First-principles data

Q: What does TASK give for AgInS5Zn3 (space group P1)?
A: The computed max. energy gap near EF is 2.613 eV and the computed electronic gap between occupied and empty levels is 2.613 eV.

Q: What does r2SCAN+rVV10 give for Na substituting for Bi in skippenite (Bi2Se2Te) (space group R-3m) (1 in 14)?
A: The computed max. energy gap near EF is 1.154 eV and the computed electronic gap between occupied and empty levels is 0.000 eV.
As measured, undoped Bi2Se2Te (alloy, R-3m) has a band gap of 0.25 eV (ARPES at 10-80 K).

Q: What does DFT-LDA give for Se2Sr (space group C2/c)?
A: The computed max. energy gap near EF is 0.520 eV and the computed electronic gap between occupied and empty levels is 0.520 eV.

Task: estimate the EV93 result for a substitutional As impurity at the Si site (As_Si) in thortveitite-type O7Sc2Si2 (1 in 8).
Answer: computed max. energy gap near EF 2.983 eV and computed electronic gap between occupied and empty levels 0.591 eV

Task: estimate the DFT (r2SCAN) result for a substitutional In impurity at the Cd site (In_Cd) (site 4 of 4) in Cd2S2TeZn (space group P3m1) (6.25% In) (remark: doubtful: the moment doesn't fit the electron count, so bands are partly filled on this k-mesh).
Answer: computed max. energy gap near EF 0.480 eV and computed electronic gap between occupied and empty levels 0.000 eV

Task: estimate the DD-PBE0 result for Ga substituting for Sn in La2SnO5 (space group Pbam) (1 in 4).
Answer: computed max. energy gap near EF 2.949 eV, computed electronic gap between occupied and empty levels 0.000 eV, total spin magnetic moment of the cell 1 μB and maximum local spin moment 0.224 μB

Q: What does hybrid DFT (HSE06) give for a substitutional Ru impurity at the vanadium site (Ru_V) in mcbirneyite (Cu3O8V2) (1 in 4) (remark: doubtful)?
A: The computed max. energy gap near EF is 1.264 eV, the computed electronic gap between occupied and empty levels is 1.264 eV, the total spin magnetic moment of the cell is 1 μB and the maximum local spin moment is 0.754 μB.
Experiment gives undoped Cu3O8V2 (P-1) a band gap of 2.18 eV (powder, diffuse reflectance).

Task: estimate the DFT (r2SCAN) result for Be substituting for Ag in chalcopyrite AgAlSe2 (space group I-42d) (1 in 8).
Answer: computed max. energy gap near EF 1.700 eV and computed electronic gap between occupied and empty levels 0.000 eV
Measurements on undoped AgAlSe2 (I-42d) find a band gap of 2.7 eV (powder, diffuse reflectance).

Q: What does evGW0@r2SCAN give for 2H-WSe2 (space group P63/mmc)?
A: The computed max. energy gap near EF is 1.481 eV and the computed electronic gap between occupied and empty levels is 1.481 eV.
As measured, it has a band gap of 1.2 eV (n-type).

Task: estimate the hybrid DFT (HSE06) result for neutral He in an interstitial position (He_i) in Fr2Se3 (space group Cc) (30-atom cell).
Answer: computed max. energy gap near EF 1.733 eV and computed electronic gap between occupied and empty levels 1.733 eV

Q: What does hybrid DFT (HSE06) give for Al substituting for Ge (site 2 of 2) in SnGe3O8 (space group C2) (1 in 6)?
A: The computed max. energy gap near EF is 3.455 eV, the computed electronic gap between occupied and empty levels is 1.125 eV, the total spin magnetic moment of the cell is 1 μB and the maximum local spin moment is 0.391 μB.

Task: estimate the B3PW91 result for HfPtSe8Zr2 (space group P2/m).
Answer: computed max. energy gap near EF 1.423 eV and computed electronic gap between occupied and empty levels 1.423 eV

Q: What does DFT (PBEsol) give for a substitutional Se impurity at the S site (Se_S) (site 2 of 4) in wurtz-kesterite Ag2S4SiZn (1 in 16)?
A: The computed max. energy gap near EF is 1.586 eV and the computed electronic gap between occupied and empty levels is 1.586 eV.
Measurements on undoped Ag2S4SiZn (Pc) find an optical gap of 3.28 eV.

Q: What does DD-PBE0 give for Pt substituting for W in WO3 (space group Pm-3m) (25% Pt)?
A: The computed max. energy gap near EF is 1.722 eV, the computed electronic gap between occupied and empty levels is 0.000 eV, the total spin magnetic moment of the cell is 2 μB and the maximum local spin moment is 0.574 μB.
As measured, WO3 (P21/c) has a band gap of 2.8 eV (n-type).

Q: What does GW (G0W0@HSE06) give for a neutral Sc self-interstitial (Sc_i) in Ga2GeO8Sc2 (space group C2/m) (26-atom cell) (remark: doubtful)?
A: The computed max. energy gap near EF is 1.840 eV.

Task: estimate the hybrid DFT (HSE06) result for Hf substituting for Ti (site 5 of 5) in Ti5Pt5Ge3Si2 (space group R3m) (6.67% Hf).
Answer: computed max. energy gap near EF 1.682 eV and computed electronic gap between occupied and empty levels 1.682 eV